First-principles data

crystal; space group; case; measured; method; remark; theoretical band gap [eV]
Mg3ZnO4; P4/mmm; -; -; HSEsol; -; 4.43
K2NiF4-type ZrBa2O4; -; -; -; LDA; -; 2.99
1T-HfS2; P-3m1; sheet, 1 layer; HfS2 (P-3m1): band gap 1.96 eV (n-type); HSE06@PBE; -; 2.13
ordered In0.5Ga0.5Sb(11-20) slab; P3m1; 4.5 Å thick film; bulk In0.5Ga0.5Sb (alloy, F-43m): band gap 0.34 eV; PBEsol; -; 1.27
InAlHgTe4; C2; -; -; PBEsol; -; 0.99
Al3Cu; C2/m; -; -; PW91; -; 0.00
ZnPtCa2(010) slab; Amm2; 8.5 Å thick film; -; PBE; -; 0.00
anatase-type zirconium dioxide(001) slab; I41/amd; 13.5 Å thick film; bulk ZrO2 (P21/c): band gap 5.5 eV; HSE06@PBE; -; 5.04
AlScGaInO6; Cm; -; -; HSE06; -; 4.50
Ca2Si2P3Br3; Cm; -; -; PBEsol; -; 0.00
CsBSe3(001) slab; P21/c; 5.9 Å thick film; -; PBE0@PBE; -; 3.36
LiAlPI; R3m; (11-20) surface, 4.2 Å film; -; LDA; doubtful: the cells may differ in a second way, such as a distortion that only some of them made, so their differences needn't come from the stated change; 2.41
HfSSe; C2/m; -; -; HSE06@PBE; -; 1.18
α-quartz GeO2; P3221; (0001) surface, 5.6 Å film; bulk GeO2 (hexagonal, quartz type, P3121): band gap 6.6 eV; HSE06@PBE; -; 3.92
ordered Sn0.25Ge0.75Te(010) slab; Cm; 8.4 Å thick film; -; PBEsol; -; 0.45
Ge2SiN4(010) slab; P21/m; 7.6 Å thick film; -; PBE; -; 0.90